Simulation summary

Within PBE+U, monoclinic CrAl5La3O14 (space group C2) is found to have a lattice constant a of 14.17 Å, a lattice constant b of 8.125 Å, a lattice constant c of 5.028 Å and a β of the conventional cell of 90.80 °.

When TiSi2 (Fddd) is measured, a = 4.8, b = 8.268, c = 8.552 Å (diffraction, on the paper's own axes) and the density is 4.043 g/cm³. C54 TiSi2 (space group Fddd) was studied in DFT (PBE), where its lattice constant a equals 4.802 Å, its lattice constant b equals 8.262 Å, its lattice constant c equals 8.567 Å, its density equals 4.066 g/cm³, its mean distance to the nearest neighbour equals 2.542 Å and its shortest distance from Ti to its first shell of neighbours equals 2.559 Å.

Within DFT (r2SCAN), HfZrTa3NbC6 (space group Cm) (+2.25% uniaxial strain along [001]) is found to have a lattice constant a of 13.92 Å, a lattice constant b of 3.187 Å, a lattice constant c of 6.564 Å, a density of 11.47 g/cm³, a mean distance to the nearest neighbour of 2.230 Å and a shortest distance from Nb to its first shell of neighbours of 2.224 Å.

tetragonal PbSrF4 (space group P4/mmm) was studied in DFT (PBEsol), where its lattice constant a equals 4.117 Å, its lattice constant c equals 5.830 Å, its density equals 6.231 g/cm³ and its mean distance to the nearest neighbour equals 2.509 Å.